Calculated properties

[SCAN] Ti2AuCu (P4mm, tetragonal): volume = 15 Å³ per atom
[DFT-PBEsol] Ag3CuCo2Sn2 (Amm2, orthorhombic), uniaxially strained by +3% along [100]: volume = 16 Å³ per atom
[DFT-PBEsol] Hf2TiSe6, sheet, uniaxial strain of +2% parallel to the shortest primitive vector: ionization potential = 5.4 eV
[DFT-PBE] InGa2N3 (R3, rhombohedral), -1.2% isotropic strain within the (0001) plane: strain normal to the (0001) plane = 0.662 %
[DFT-PBEsol] ordered W0.5Mo0.5Te2, sheet: ionization potential = 4.8 eV
[DFT-PBE] Bi2FeAlO6 (R3, rhombohedral), +1.5% isotropic strain within the (0001) plane: lattice constant a = 5.622 Å, lattice constant c = 13.75 Å, density = 7.895 g/cm³, mean distance to the nearest neighbour = 2.011 Å, shortest distance from O to its first shell of neighbours = 1.907 Å, longest distance from O to its first shell of neighbours = 2.032 Å
[DFT-r2SCAN] PbSn4Te5 (I4/mmm, tetragonal), +3% isotropic strain within the (100) plane: lattice constant c = 32.98 Å, density = 6.394 g/cm³, mean distance to the nearest neighbour = 3.219 Å, shortest distance from Te to its first shell of neighbours = 3.208 Å, longest distance from Te to its first shell of neighbours = 3.367 Å, strain normal to the (100) plane = -1.786 %
[DFT-r2SCAN] ordered Mg0.5Zn0.25Hg0.25S0.25Te0.75 (Pmm2, orthorhombic), +1% isotropic strain within the (001) plane: lattice constant a = 4.418 Å, lattice constant b = 9.026 Å, lattice constant c = 6.017 Å, density = 5.048 g/cm³, mean distance to the nearest neighbour = 2.601 Å, shortest distance from Zn to its first shell of neighbours = 2.511 Å
[DFT-PBE] CrAs (Pnma), -0.8% biaxial strain in the (100) plane: net magnetic moment = 1.2 μB per atom [observed: CrAs (zincblende, F-43m): saturation moment per atom = 1.5 μB (film, 300 K, epitaxial on GaAs(001), field in plane, SQUID magnetometry)]
[DFT-r2SCAN] Cd3SeTe2 (Imm2, orthorhombic): volume = 33 Å³ per atom
[PET-MAD-S 1.6 (machine-learned potential)] TaSnSi8C10 (R3m, rhombohedral): lowest optical phonon at the zone centre (negative if imaginary) = 52.99 cm⁻¹
[LAK] ordered Si0.25Ge0.75O2 (C2, monoclinic): theoretical band gap = 4.3 eV
[SevenNet-l3i5 (machine-learned potential)] LaBiGa2O6 (I-42m) (remark: without LO-TO splitting): highest zone-center phonon frequency = 666 cm⁻¹
[DFT-PBE] Y4AsO4Cl (P2/m), +1% uniaxial strain along [010], other dimensions held: energy relative to the unstrained cell = 0.834 meV/atom, uniaxial stress, positive in tension = 1.669 GPa
[DFT-r2SCAN] CoGeO3 (C2/c), spins ferromagnetic: volume = 11 Å³ per atom [observed: CoGeO3 (C2/c): volume = 11.11 Å³/atom (diffraction)]
[DFT-PBEsol] SrPbAsI (Pmm2), at 0.5 GPa: longest distance from I to its first shell of neighbours = 3.162 Å, change in volume = -2.555 %